First-principles data

Formula; Space group; Case; Functional; Result
Be2B4C5; I-4m2; -; r2SCAN; "density 2.73 g/cm³; E_hull (compound itself excluded from the hull) 534 meV per atom; cohesion energy 6.01 eV atom⁻¹; DOS(EF) 0.27 per eV per atom"
MgHfAgB3; P-3m1; element: Ag; r²SCAN, harmonic; single-axis r.m.s. atomic displacement √⟨u²⟩ of Ag at T = 298 K (r2SCAN meta-GGA) 0.123 angstrom
TiSe (11-20) surface; P-6m2; -; r²SCAN+D4; work function 3.77 eV
GdAuO3; Pbcm; (100) surface; r2SCAN; IP 5.55 eV
KCaMoReO8; P2/c; temperature: 300; Boltzmann equation in the hybrid HSE06; "directionally averaged HSE06 κL at 300 K 0.92 W/m-K; HSE06 Boltzmann-transport lattice thermal conductivity κl along the poorest-conducting direction at 300 K 0.60 W/m-K; highest-to-lowest directional ratio of lattice thermal conductivity κl at 300 K obtained by solving the BTE with HSE06 2.00; average phonon broadening relative to mode frequency at 300 K from the BTE with the HSE06 hybrid functional 5.65 %; proportion of lattice thermal conductivity due to interband phonon tunnelling at 300 K (Boltzmann transport, HSE06) 35.04 %"
IrTe3; P2_1/c; gap: HSE06; r²SCAN+rVV10 with the gap of HSE06, with independent particles; "thickness for OD 3 at 193 nm 56 nm; n (film, λ = 193 nm) 1.66; k_film(193 nm) 1.93"
ScSbO4; I41md; temperature: 300; Boltzmann equation in r²SCAN; "Tr(κL)/3 at 300 K from DFT (r2SCAN) and the Boltzmann transport equation 19.65 W/m-K; lattice thermal conductivity along the least conductive direction at 300 K (BTE, r2SCAN) 18.42 W/m-K; highest-to-lowest directional ratio of lattice thermal conductivity κl at 300 K obtained by solving the BTE with r2SCAN force constants 1.20; average frequency-normalised phonon linewidth at 300 K (Boltzmann transport, r2SCAN) 1.09 %; relative coherence contribution to the lattice thermal conductivity at 300 K (BTE, r2SCAN) 2.04 %"
KNaMgGeO4; Pca2_1; -; r²SCAN+rVV10; bulk modulus K 67 GPa
BiAlTeO6; P-31c; temperature: 300; r2SCAN; c-axis phonon thermal conductivity κph at T = 300 K (Boltzmann transport equation, r²SCAN meta-GGA) 5.09 W/m-K
Sr3TeO6; P-1; -; HSE06; calculated band gap Eg 5.09 eV
Co17P8; Fm-3m; (111) surface; r2SCAN; work function 4.00 eV
CaYHf2N4; Imma; pH: 7; a Pourbaix diagram (r²SCAN, with tabulated energies of ions and oxides); "ΔG_pbx (pH 7, 1.23 V) 3.69 eV atom⁻¹; fraction of non-O, non-H atoms dissolved or released as gas at pH 7 and 1.23 V 75 %; volume ratio of oxygen-containing solid products to the parent phase at pH 7 and 1.23 V 0.7"